First-principles data

compound, space group, system, functional, remark, result, experiment
InxGa1−xAs (x = 0.5)–In0.125Al0.3125Ga0.5625As heterointerface grown on In0.25Al0.75As(001), -, -, HSE06+SOC, -, electron barrier from the first layer into the second 0.461 eV; hole barrier from the first layer into the second 0.202 eV; calculated first layer's gap 0.727 eV; calculated second layer's gap 1.39 eV, -
BeTe(100) deposited on BaS(100), -, -, r²SCAN+rVV10, -, work of separation 0.737 J/m²; shortest distance across 1.99 Å; interface dipole 1.50 eV, -
Ga2Ta4N, P4/mmm, (102)-oriented surface, DFT-r2SCAN, -, surface energy 1.88 J/m2, -
I4/mmm RbAgO(110) on P2/c GdTaO4(010), -, -, r²SCAN+rVV10, -, work of separation 0.549 J/m²; shortest distance across 2.40 Å; interface dipole -2.90 eV, -
MgZn2-type Re2Sc, -, -, DFT-r2SCAN, -, volume 17.1 Å³/atom, volume 17.23 Å³/atom (diffraction)
Ti(0001)/K2O(111) contact, -, -, r²SCAN+rVV10 with HSE06 band edges, this method failed a lab check: a barrier's change between two metals on one substrate, electron barrier 2.56 eV; hole barrier 0.652 eV, -
Mg0.125Zn0.875O/Cd0.1875Zn0.8125O on Mg0.1875Zn0.8125O(10−10), -, -, HSE06+SOC, this method failed a lab check: barrier for holes, hole barrier from the first layer into the second -0.200 eV, -
"NaF(100) deposited on MgO2H2(0001), coincidence cell 2", -, -, r²SCAN+rVV10, -, work of separation 0.434 J/m²; shortest distance across 1.76 Å; interface dipole 0.655 eV, -
HfS2/ZrS2 heterobilayer, -, -, r²SCAN+rVV10 with HSE06 band edges, -, electron barrier from the lower sheet into the upper 0.135 eV, -
TiSe2(0001) deposited on Nb3Te4(11-20), -, -, r²SCAN+rVV10, -, work of separation 0.299 J/m²; shortest distance across 2.69 Å; contact potential 1.10 eV, -
"Na2O(111) deposited on CaMg2N2(10-11), coincidence cell 2", -, -, r²SCAN+rVV10, -, work of separation 0.945 J/m²; shortest distance across 1.99 Å; interface dipole -1.53 eV, -
Nb(110) on KTaO3(110) (cubic perovskite structure), -, -, r²SCAN+rVV10, this method failed a lab check: a work of adhesion's change between two substrates, work of separation 1.91 J/m²; work of adhesion (at most twice the metal's surface energy) 1.91 J/m²; contact angle 103 degrees, -
AlN(10-10) on a Cu2HgSiS4(110) substrate, -, -, r²SCAN+rVV10 with HSE06 band edges, -, valence offset (film less substrate) -1.92 eV; conduction offset (film less substrate) 2.09 eV, -
Be2RuNi2Th, Cmmm, "(130)-oriented surface, NSP calculation", DFT-r2SCAN, -, surface energy 2.29 J/m2, -
"Fm-3m InTe(111) on Fm-3m CdF2(110), fit 3", -, -, r²SCAN+rVV10, -, shortest distance across 2.35 Å; interface dipole -0.0479 eV, -
Hf2Si(001) deposited on KBr(100), -, -, r²SCAN+rVV10, -, shortest distance across 2.99 Å; interface dipole 3.08 eV, -
SnTi2O, P63/mmc, "partner: Al(111), face: (0 0 1)", r²SCAN+rVV10, -, work of adhesion to Al(111) by r2SCAN+rVV10 3.43 J/m²; wetting ratio with Al(111) by r2SCAN+rVV10 1.56, -
Fm-3m CaF2(111) on R-3 SbI3(0001), -, -, r²SCAN+rVV10 with HSE06 band edges, -, valence offset (film less substrate) -3.57 eV; conduction offset (film less substrate) 3.73 eV, -
Cu(100) deposited on Ge(100), -, -, r²SCAN+rVV10, -, shortest distance across 2.36 Å; interface dipole 0.0779 eV, -
Co3GaC, Pm-3m, -, DFT-PBEsol, -, volume 10.0 Å³/atom, -
TiFeSb, F-43m, -, DFT-r2SCAN, -, bulk modulus 102 GPa, -
Cs2P3(111) deposited on AlSb(110), -, -, r²SCAN+rVV10, -, work of separation 0.385 J/m²; shortest distance across 2.47 Å; interface dipole -2.67 eV, -
"Pm-3m KTaO3(110) on Pm-3m BaSnO3(110), fit 2", -, -, r²SCAN+rVV10 with HSE06 band edges, -, valence offset (film less substrate) 0.106 eV; conduction offset (film less substrate) 0.952 eV, -
hexagonal Co(0001) deposited on SrCO3(100), -, -, r²SCAN+rVV10, -, shortest distance across 2.12 Å; interface dipole 1.43 eV, -